{"formula": "Hf₂TiSe₃Te₃", "sg": "P3m1", "case": "under an applied pressure of 2 GPa", "xc": "HSE06+D3(BJ)", "volume [Å3/atom]": 23.7}
{"formula": "H₅NCl₂", "sg": "Imm2", "xc": "vdW-DF3-opt1", "volume [Å3/atom]": 13.3}
{"formula": "diamond (carbon)", "xc": "DFT-HSE06", "volume [Å3/atom]": 5.6, "experimental value": "volume 5.67 Å³/atom (323 K, diffraction)"}
{"formula": "AuCuIn2O4", "sg": "P-6m2", "case": "at 4 GPa", "xc": "PET-OMat-S (machine-learned potential)", "volume [Å3/atom]": 14.3}
{"formula": "Mo₃ZrSe₈", "sg": "P3̄m1", "xc": "rVV10", "volume [Å3/atom]": 22.3}
{"formula": "NbGa", "sg": "P2₁/m", "xc": "DFT-HSE06", "volume [Å3/atom]": 16.4}
{"formula": "In₅AlP₄As₂", "sg": "P3m1", "xc": "DFT-r2SCAN", "volume [Å3/atom]": 25.7}
{"formula": "CaYIr₄", "sg": "F4̄3m", "case": "biaxial ε∥ = +3%, (001) plane", "xc": "DFT-HSE06", "volume [Å3/atom]": 18.2}
{"formula": "NiHgF₆", "sg": "R3̄", "xc": "PET-OMat-S (machine-learned potential)", "volume [Å3/atom]": 13.6}
{"formula": "ordered Hf₀.₅Ti₀.₅Al₃", "sg": "P6̄m2", "xc": "MS1", "volume [Å3/atom]": 16.5}
{"formula": "barium triselenide", "sg": "Cmcm", "xc": "DFT-HSE06", "volume [Å3/atom]": 34.4, "experimental value": "BaSe3 (P-421m): volume 28.15 Å³/atom (diffraction)"}
{"formula": "MgHf₃N", "sg": "Pm3̄m", "xc": "N12", "volume [Å3/atom]": 17.1}